GW (G0W0 from HSE06) run on LaPtSbO6 in P312 finished: calculated electronic band gap = 5.00 eV
N12-SX run on monoclinic In2Ga2S2TeSe in Pm, #6 finished: calculated electronic band gap = 1.76 eV
HSE06 run on rhombohedral Ba3Lu4O9 in R32, #155, [11-20], [1-100] shear strain component = +1.8% finished: calculated electronic band gap = 4.70 eV [experiment: unstrained Ba3Lu4O9 (R3): band gap = 5.64 eV (powder, diffuse reflectance)]
HSE06 run on orthorhombic AlBN2 in Pmn2_1, #31, (001) plane strained biaxially by -1% finished: calculated electronic band gap = 5.76 eV
HSE06 run on trigonal NbW3Mo2C3 in P3m1, #156 finished: calculated electronic band gap = 0.00 eV
r²SCAN+rVV10 run on trigonal SnB2O3Cl2 in P31m, #157 finished: calculated electronic band gap = 2.73 eV
LDA run on tetragonal Ti3Pt5 in P4/mmm, #123 finished: calculated electronic band gap = 0.00 eV
PBEsol+DMFT run on orthorhombic CaCu2O3 in Pmmn, #59 finished: calculated electronic band gap = 1.94 eV